compound & space group & case & theory & remark & result & lab value \\
\hline
PdTeSe & C2/m & (001) surface, 11.5 Å film & PBE & - & work function 5.07 eV & - \\
Pt$_{2}$Pd$_{2}$GeSi & No. 47 & - & r²SCAN & - & density of states within about 0.4 eV of the Fermi level 0.311 states/eV per atom & - \\
GaAl5N6 & Cm & neutral Ga interstitial, 36-atom cell & r²SCAN & doubtful & net spin moment of the cell 1 μB & - \\
ordered CdS$_{0.25}$Te$_{0.75}$ & No. 25 & - & LDA & - & density 5.864 g/cm³; mean distance to the nearest neighbour 2.645 Å; lattice constant a 4.431 Å; lattice constant b 8.886 Å; lattice constant c 6.218 Å; mean distance from Te to its 4 nearest neighbours 2.770 Å & - \\
orthorhombic FeS$_{2}$ (001) & - & t$_{film}$ = 8.5 Å & PBE & doubtful & calculated band gap 0.00 eV & - \\
ordered Sn$_{0.2}$Ge$_{0.2}$Si$_{0.6}$ & No. 160 & Sb$_{\mathrm{Si}}$ defect (site 2 of 6), site fraction 1/18 & r2SCAN+SOC & - & density of states within about 0.4 eV of the Fermi level 0.129 states/eV per atom & - \\
GeSn$_{3}$PO$_{7}$ & No. 25 & dopants far apart & SCAN & - & net spin moment of the cell 2 μB; largest spin moment on one atom 0.406 μB & - \\
t-ZrO$_{2}$ (100) & - & t$_{film}$ = 5.4 Å & HSE06@PBE & - & electron affinity 1.48 eV & ZrO2 (phase not stated): electron affinity = 2.07 eV \\
gray Se & - & Sb$_{\mathrm{Se}}$ defect, site fraction 1/27 & PBE+D3(BJ) & doubtful & calculated widest gap near the Fermi level 0.202 eV & undoped Se (P3121): band gap = 1.81 eV \\
SnGeSeTe & No. 160 & - & PBE & doubtful: it includes the strain energy of another functional's geometry & formation energy -0.24 eV per atom & - \\
TiVO$_{3}$ & No. 161 & - & PBE & - & largest spin moment on one atom 1.252 μB & - \\
InCu$_{3}$O$_{2}$ & No. 166 & Pb$_{\mathrm{Cu}}$ defect, 8.33% Pb substitution & PBEsol & - & lattice constant a 5.957 Å; lattice constant c 9.424 Å; mean distance from the doped site to its 2 nearest neighbours 2.474 Å; change in volume per atom 0.316 % & - \\
LiGaS$_{2}$ (11$\bar{2}$0) & No. 160 & t$_{film}$ = 3.6 Å & PBE & - & calculated band gap 3.25 eV & bulk LiGaS2 (orthorhombic Pna21): band gap = 4.15 eV (single crystal, optical absorption) \\
HfZrTiGeO$_{8}$ & No. 82 & F$_{\mathrm{i}}^{0}$ defect, periodic cell with 24 atoms & PBE & - & net spin moment of the cell 1 μB; largest spin moment on one atom 0.153 μB & - \\
WMoS$_{2}$Se$_{2}$ & No. 156 & Ta$_{\mathrm{W}}$ defect, site fraction 1/4 & rVV10 & doubtful: it includes the strain energy of another functional's geometry & substitution energy -0.74 eV & - \\
ordered GaSe$_{0.75}$S$_{0.25}$ & No. 156 & V$_{\mathrm{Se}}^{0}$ defect (site 3 of 3), 32-atom supercell, referenced to the pure elements & PBE+D3(BJ) & - & formation energy 2.81 eV & - \\
Fe2P-type Pd$_{2}$Si & - & - & LDA & - & density of states within about 0.4 eV of the Fermi level 0.214 states/eV per atom & - \\
WZrS2Te2 & P-6m2 & Sb substituting for Te, 1 in 8 & r2SCAN+rVV10 & doubtful & density of states within about 0.4 eV of the Fermi level 0.473 states/eV per atom & - \\
Cu$_{2}$Se & No. 63 & As$_{\mathrm{Se}}$ defect, 25% As substitution & r²SCAN & - & density of states within about 0.4 eV of the Fermi level 0.179 states/eV per atom & - \\
CsRbTl2BrCl5 & Imm2 & - & PW91 & doubtful: it includes the strain energy of another functional's geometry & energy of mixing from Cs2Tl2BrCl5 and Rb2Tl2BrCl5 in the I4mm structure -0.018 meV/atom & - \\
ε-InSe & P-6m2 & sheet, 3 layers & PBEsol+D3(BJ) & - & ionization energy 5.46 eV & - \\
CoNiAl2 & Fm-3m & Pd substituting for Co, 1 in 8 & PBE & - & density of states within about 0.4 eV of the Fermi level 0.543 states/eV per atom; spin polarisation near the Fermi level -12.27 %; net spin moment of the cell 5.287 μB; largest spin moment on one atom 0.632 μB & - \\
CoNiF$_{4}$ & No. 65 & - & PBE & - & lattice constant a 6.676 Å; lattice constant b 6.692 Å; lattice constant c 3.147 Å & - \\
CaCdPb & No. 189 & - & PBEsol & - & density of states within about 0.4 eV of the Fermi level 0.236 states/eV per atom & - \\
ScPb2NbO6 & Amm2 & - & PBE & - & shear modulus (Hill average) 40.15 GPa; Young's modulus (Hill average) 104.7 GPa & - \\
2H-WS$_{2}$ & - & - & rev-vdW-DF2 & - & volume 18.0 Å³ per atom & volume = 17.68 Å³/atom (diffraction) \\
RhCo3Ni & Imm2 & - & PBEsol & - & calculated band gap 0.00 eV & - \\
BiSbSeTe$_{2}$ & No. 160 & - & PBE+D3(BJ) & - & formation energy -0.22 eV per atom & - \\
AlIn$_{5}$WO$_{12}$ & No. 1 & - & MACE-MPA-0+D3(BJ) (machine-learned potential) & - & shear modulus (Hill average) 61.11 GPa; Young's modulus (Hill average) 163.2 GPa; highest zone-centre vibration of the computed cell 824.6 cm⁻¹; energy of mixing from Al6WO12 and In6WO12 in the R-3 structure 22.32 meV/atom; Poisson's ratio (Hill average) 0.335; longitudinal speed of sound in a polycrystal 5.908 km/s & - \\
Mo$_{2}$Re & No. 69 & - & vdW-DF-cx & - & density of states within about 0.2 eV of the Fermi level 0.887 states/eV per atom; mean Fermi velocity 6.518 10⁵ m/s; shear modulus (Hill average) 134.3 GPa; Young's modulus (Hill average) 352.7 GPa; Poisson's ratio (Hill average) 0.313; longitudinal speed of sound in a polycrystal 5.998 km/s & - \\
CoAgAl$_{2}$ (110) & No. 123 & t$_{film}$ = 8.1 Å & PBEsol & doubtful & spin polarisation near the Fermi level -5.38 % & - \\
GaAl$_{2}$P$_{3}$ & No. 44 & H$_{\mathrm{i}}^{0}$ defect, periodic cell with 30 atoms & r²SCAN & - & calculated widest gap near the Fermi level 1.544 eV; calculated gap between filled and empty levels 0.000 eV & - \\